Within MACE-MPA-0 (machine-learned potential), AlCo3Ag (space group R3m) is found to have an atomic volume of 13.0 Å³ per atom.
Within GGA-PBEsol, Mo5Ru (space group P4/mmm) is found to have an atomic volume of 15.1 Å³ per atom.
Within vdW-DF2, BaAl2S4 (space group No. 97) is found to have an atomic volume of 27.3 Å³ per atom.
Within SevenNet-0 (machine-learned potential), D023 MnPd3 (space group I4/mmm) (-3% biaxial strain in the (001) plane) is found to have an atomic volume of 14.9 Å³ per atom. In experiments on unstrained MnPd3 (I4/mmm), the volume is 14.83 Å³/atom (diffraction).